Pd8Al in I4/mmm, pressure: 1.5 GPa by DFT (r2SCAN) => average volume per atom 15 Å3/atom
K2TeBr4I2 in C2/m, -3% (010) biaxial strain by PET-MAD-S 1.6+D3(BJ) (machine-learned potential) => average volume per atom 35 Å3/atom
C2H6Cd in P21/c, pressure: 0.5 GPa by HSE06+D3 => average volume per atom 10 Å3/atom [measured: C2H6Cd (P21/c) at ambient pressure: volume 11.16 Å³/atom (150 K, diffraction)]
Ru2Ni3Al3Si2 in Amm2 by PET-MAD-S 1.6 (machine-learned potential) => average volume per atom 12 Å3/atom
Na2ThSb2 in P-3m1 by DFT (PBEsol) => average volume per atom 31 Å3/atom
Pd7Ge in Fm-3m by DFT (PBEsol) => average volume per atom 15 Å3/atom
Ni8As2P in C2/m by DFT (r2SCAN) => average volume per atom 11 Å3/atom
Mg2MnN3 in P-1 by PET-OMat-S (machine-learned potential) => average volume per atom 12 Å3/atom
AuVF6 in R-3, uniaxially strained by +1% along [0001] by DFT (r2SCAN) => average volume per atom 14 Å3/atom
HgZnSeTe in R3m by DFT (PBEsol) => average volume per atom 28 Å3/atom
chalcopyrite-type zinc tin antimonide, uniaxially strained by +2.4% along [110] by DFT (PBEsol) => average volume per atom 31 Å3/atom
Ni5Cu2Sn in I4/mmm by SevenNet-0 (machine-learned potential) => average volume per atom 12 Å3/atom
Hf2ZrTiO8 in Pmm2 by MACE-MPA-0 (machine-learned potential) => average volume per atom 20 Å3/atom
PbZrO3 (PZO) in Amm2 by PET-MAD-S 1.6+D3(BJ) (machine-learned potential) => average volume per atom 14 Å3/atom [measured: volume 14.36 Å³/atom (diffraction)]
B2 plutonium monosulfide by mBEEF => average volume per atom 20 Å3/atom [measured: PuS (Fm-3m): volume 21.14 Å³/atom (diffraction)]
monoclinic Pt3Si by DFT (r2SCAN) => average volume per atom 15 Å3/atom